Formula, Space group, System, Theory, Remark, Result, expt.
ZrMoN, P4/nmm, +0.5% uniaxial strain along [110], PBEsol, -, electron-phonon coupling constant λ 0.474; electrons' mean free path at 300 K 7.407 nm, -
trigonal TaZr2S5Se, P3m1, -, PBEsol, -, density of states within about 0.2 eV of the Fermi level 0.470 states/eV per atom, -
tetragonal K2AlF5, P4/mmm, -, MS0, -, volume 16.3 Å³/atom, volume = 16.45 Å³/atom (diffraction)
trigonal NbSnSeTe3, P3m1, -, rVV10, -, volume 29.0 Å³/atom, -
trigonal HfV2Rh9, P-3m1, +0.8% biaxial strain in the (0001) plane, r2SCAN, -, volume 14.1 Å³/atom, -
rhombohedral Ti2RhN, R-3m, -, r²SCAN+SOC, -, volume 12.3 Å³/atom, -
rhombohedral LaScO3, R3c, on the lattice of YScO3, r2SCAN, -, calculated band gap 4.84 eV, unstrained LaScO3 (Pnma): band gap = 6.0 eV (onset of optical conductivity)
cubic Lu3GaC, Pm-3m, -, r2SCAN, -, density of states within about 0.2 eV of the Fermi level 0.098 states/eV per atom, -
BaSr2ZrSn2O9, P3m1, -, evGW0@r²SCAN, -, calculated band gap 5.30 eV, -
monoclinic Ag5H3F2, C2/m, -, PBEsol, -, elastic Debye temperature 208.3 K, -
cubic AuCaSb, F-43m, -, r²SCAN-L, -, volume 26.1 Å³/atom, AuCaSb (P63/mmc): volume = 23.85 Å³/atom (diffraction)
orthorhombic GaAl4As4Sb, Imm2, -, PET-MAD-S 1.6+D3(BJ) (machine-learned potential), -, shear modulus (Hill average) 37.02 GPa; Young's modulus (Hill average) 93.44 GPa; Poisson's ratio (Hill average) 0.262; Vickers hardness (empirical estimate) 5.591 GPa; longitudinal speed of sound in a polycrystal 5.238 km/s; transverse speed of sound in a polycrystal 2.975 km/s, -
trigonal TiMoSi2C4, P3m1, at 8 GPa, r2SCAN, -, density of states within about 0.2 eV of the Fermi level 0.218 states/eV per atom, -
rhombohedral Hg5SSeTe3, R3m, -, PBEsol, -, energy of formation -0.14 eV/atom, -
hexagonal LuRu3B2, P6/mmm, -, r²SCAN+SOC, -, calculated band gap 0.00 eV, "band gap = 0 eV (a metal, no gap)"
Ti2Pd2Ni2InAl, P-4m2, -, PBEsol, without LO-TO splitting, top optical phonon 313 cm-1, -
monoclinic GaAlBiSb, Cc, -, SOGGA, -, volume 30.0 Å³/atom, -
AgAlS2, Pna21, -, MACE-MPA-0 (machine-learned potential), -, energy of formation -0.77 eV/atom, -
monoclinic LaLu3N2Se2F2, Cm, -, PBEsol, without LO-TO splitting, top optical phonon 590 cm-1, -
tetragonal In2GaAlP4, I-4, -, r²SCAN+SOC, -, calculated band gap 1.91 eV, "Al0.25Ga0.25In0.5P (alloy, F-43m): band gap = 2.25 eV (disordered alloy, at direct-indirect crossover composition)"
MgSnZn2O4, Pmm2, -, r²SCAN-L, -, mean electron mass 0.59 m_e, -
monoclinic TaW2Ti, Pm, -, optB86b-vdW, -, density of states within about 0.2 eV of the Fermi level 1.058 states/eV per atom; mean Fermi velocity 3.987 10⁵ m/s, -
monoclinic ZrWO4, Pc, -, LDA, -, density of states within about 0.4 eV of the Fermi level 0.371 states/eV per atom, -
CoPt2Sn, P4/mmm, on the lattice of RhPt2Sn, HSE06, "doubtful: the run may have ended in a false, metastable or unconverged electronic or spin state", density of states within about 0.2 eV of the Fermi level 0.240 states/eV per atom; spin polarisation near the Fermi level 11.21 %; largest spin moment on one atom 1.969 μB, -